Computed values

- hexagonal InN: AM05 cell parameter a 3.538 Å, unit-cell edge length c 5.713 Å; vs expt.: a = 3.54 Å (wurtzite, 298 K)
- hexagonal P4O10 in R3c: vdW-DF2 cell parameter a 10.200 Å, unit-cell edge length c 13.712 Å; vs expt.: a = 10.31, c = 13.3 Å (metastable rhombohedral, hexagonal axes)
- EuSe2 in I4/mcm, #140: rVV10 cell parameter a 6.427 Å, unit-cell edge length c 7.666 Å; vs expt.: a = 6.396, c = 7.859 Å (tetragonal, single crystal, 273 K, single-crystal X-ray diffraction)
- tetragonal ZrAl3: BEEF-vdW cell parameter a 4.014 Å, unit-cell edge length c 17.291 Å; vs expt.: a = 3.999, c = 17.283 Å (diffraction)
- alpha-Cs3Sb2Cl9 in P321: AM05 cell parameter a 7.892 Å, unit-cell edge length c 9.384 Å; vs expt.: a = 7.633, c = 9.345 Å (diffraction)
- CaZnOS in P6_3mc, #186: DFT (PBE) cell parameter a 3.775 Å, unit-cell edge length c 11.487 Å; vs expt.: a = 3.757 Å (hexagonal)
- BaCuSF in P4/nmm, #129: r2SCAN+D4 cell parameter a 4.077 Å, unit-cell edge length c 9.040 Å; vs expt.: a = 4.123, c = 9.033 Å
- Co3Al2Si3O12 in Ia-3d: r2SCAN+D3 (remark: D3 may have made this false) cell parameter a 11.401 Å; vs expt.: a = 11.459 Å (diffraction)